When ferric chloride (Pm-3m, no. 221) (pressurized to 4 GPa) is calculated with SCAN, the net magnetic moment μ is 0.00 Bohr magnetons per atom. When Co3GeSi2 (Cmmm, no. 65) is calculated with vdW-DF, the net magnetic moment μ is 0.27 Bohr magnetons per atom. When Hf2FeLiO6 (Pmm2, no. 25) (pressurized to 8 GPa) is calculated with DFT-r2SCAN, the net magnetic moment μ is 0.50 Bohr magnetons per atom. When CoIrAl2 (P4/mmm) is calculated with DFT-r2SCAN, the net magnetic moment μ is 0.10 Bohr magnetons per atom. When CuNi (P4/mmm, no. 123) (same cell size and shape as AuCu) is calculated with DFT-PBE, the net magnetic moment μ is 0.20 Bohr magnetons per atom. When NbMnCoTl (F-43m) is calculated with DFT-PBE (remark: not the ground state), the net magnetic moment μ is 0.87 Bohr magnetons per atom. We ran PBE+rVV10L on rocksalt nickel oxide (remark: not the ground state) and found that its net magnetic moment μ is 0.91 Bohr magnetons per atom. We ran DFT (LDA) on NiFe (Pm-3m, no. 221) and found that its net magnetic moment μ is 1.68 Bohr magnetons per atom. Experiment gives Fe0.5Ni0.5 (alloy, Fm-3m) a saturation moment per atom of 1.69 μB (experimental value quoted from Swartzendruber et al.). When FeZr2B2 (P4/mbm, no. 127) (under +3.6% shear between [001] and [100]) is calculated with MS2, the net magnetic moment μ is 0.00 Bohr magnetons per atom. We ran PBE+U on TiNiLiO4 (C2/c, no. 15) and found that its net magnetic moment μ is 0.14 Bohr magnetons per atom. When Mn3Sc3Li4O12 (F222, no. 22) is calculated with DFT-r2SCAN, the net magnetic moment μ is 0.45 Bohr magnetons per atom. We ran DFT-PBE on ScTiGa2O6 (R3) and found that its net magnetic moment μ is 0.10 Bohr magnetons per atom.